DFT results

PBEsol run on In3Ga3WO12 in R3 finished: formation energy = -1.8 eV/atom
PBEsol run on VNb2N3 in C2/m finished: formation energy = -1.2 eV/atom
PBE run on gamma-Ge₃N₄ in Fd3̄m finished: formation energy = 0.1 eV/atom; vs lab value: Ge3N4 (phase not stated): formation enthalpy = -68.2 kJ/mol (298 K)
WC run on monoclinic CsInSe₃ in P2₁/c (remark: doubtful: it includes the strain energy of another functional's geometry) finished: formation energy = -0.7 eV/atom
SevenNet-l3i5+D3(BJ) (machine-learned potential) run on monoclinic HfO₈Si₃ in C2 finished: formation energy = -2.9 eV/atom
PET-OMat-S (machine-learned potential) run on hexagonal Co₃GeSi₂Ti₃ in P6̄2m finished: formation energy = -0.7 eV/atom
PBE run on orthorhombic Cd₄S₄SeSn₂Te in Amm2 finished: formation energy = -0.4 eV/atom
PET-OMat-S (machine-learned potential) run on monoclinic Ni₃Sn₄ in C2/m finished: formation energy = -0.2 eV/atom; vs lab value: formation enthalpy = -168 kJ/mol
LAK run on B20 CoGe (remark: doubtful: it includes the strain energy of another functional's geometry) finished: formation energy = 0.2 eV/atom
r²SCAN+rVV10 run on pyrochlore Lu2Hf2O7 in Fd-3m finished: formation energy = -3.8 eV/atom
r²SCAN run on Pb2CuZnO4 in P4/mmm finished: formation energy = -1.0 eV/atom
SevenNet-0 (machine-learned potential) run on tetragonal GeTiZn₂ in P4/mmm finished: formation energy = -0.3 eV/atom
MACE-MPA-0 (machine-learned potential) run on Zn2PBr in P-6m2 (remark: doubtful: it includes the strain energy of another functional's geometry) finished: formation energy = 0.0 eV/atom
rSCAN run on tetragonal Ba₂O₆TiZr in P4/mmm (remark: doubtful: it includes the strain energy of another functional's geometry) finished: formation energy = -3.5 eV/atom
PET-OMat-S (machine-learned potential) run on monoclinic C₅Mo₆ in C2/m finished: formation energy = 0.0 eV/atom
r²SCAN+D3(BJ) run on orthorhombic AsIn₅NP₃ in Imm2 finished: formation energy = -0.2 eV/atom
AM05 run on tetragonal Ba₂HfO₆Zr in P4/mmm finished: formation energy = -3.5 eV/atom
PBEsol run on hexagonal Ge₃Sn in P6̄m2 finished: formation energy = 0.0 eV/atom
rev-vdW-DF2 run on rhombohedral Cs₄I₁₂SnZr in R3̄m (remark: doubtful: it includes the strain energy of another functional's geometry) finished: formation energy = -1.4 eV/atom
PBEsol run on monoclinic Pt₃Si₅Ti₂Zr₂ in C2 finished: formation energy = -0.6 eV/atom
MACE-MPA-0 (machine-learned potential) run on CHf₂S MAX phase in P6₃/mmc finished: formation energy = -1.4 eV/atom
PBE run on HfWC2 in Pmm2 finished: formation energy = -0.1 eV/atom
r²SCAN run on trigonal AlGaP₂ in P3m1, ordered, space group P3m1, 12% unlike pairs finished: formation energy = -0.6 eV/atom
PET-OMat-S (machine-learned potential) run on tetragonal Pb₃Te₇Zr₂ in I4/mmm finished: formation energy = -0.3 eV/atom
PBEsol run on orthorhombic AsGaIn₂P₂ in Imm2 finished: formation energy = -0.2 eV/atom
LDA run on rhombohedral PdPtTe₂ in R3m finished: formation energy = -0.3 eV/atom
PET-OMat-S (machine-learned potential) run on tetragonal S₄SnTi in P4̄m2 finished: formation energy = -0.6 eV/atom
r²SCAN run on trigonal BiBr₉Cs₃Sb in P3m1 (remark: doubtful: it includes the strain energy of another functional's geometry) finished: formation energy = -1.5 eV/atom
r²SCAN run on rhombohedral AlNi₂PTi₂ in R3m finished: formation energy = -0.8 eV/atom
PBEsol run on trigonal As₂GaIn in P3m1 finished: formation energy = -0.2 eV/atom
PBE+U run on orthorhombic Gd₁₁Pd₄Zn₉ in Cmmm finished: formation energy = -0.5 eV/atom
PBE run on monoclinic As₂BaPdZn in C2/m finished: formation energy = -0.7 eV/atom